First-principles data

Experimentally, GaTe0.5Se0.5 (alloy, monoclinic, C2/m) has a band gap of 1.8 eV (nanostructure, photoluminescence). According to HSE06+D3(BJ), Ga2SeTe [Pm, No. 6] has a calculated energy gap of 0.95 eV.
According to vdW-DF3-opt1, ZrTi5N6 (zirconium titanium nitride) [P4/mmm, No. 123] has a calculated energy gap of 0.00 eV.
At the WC level, K3NaCl4 [Cmmm] shows a calculated energy gap of 4.98 eV.
At the MS-B86bl level, Al2PSb [R3m, No. 160] (P = 1 GPa) shows a calculated energy gap of 0.78 eV.
At the HSE06 hybrid DFT level, RbY2CsS4 [P-6m2] shows a calculated energy gap of 3.25 eV.
At the HSE06 hybrid DFT level, CdZnTe2 (cadmium zinc telluride) [Pmm2, No. 25] (biaxial ε_∥ = +1%, (001) plane) shows a calculated energy gap of 1.72 eV.
According to rMS-RPBEl, ZrMo5C6 [P4/mmm] has a calculated energy gap of 0.00 eV.
At the r²SCAN-L level, VRuIrPt intermetallic [Pmmm, No. 47] shows a calculated energy gap of 0.00 eV.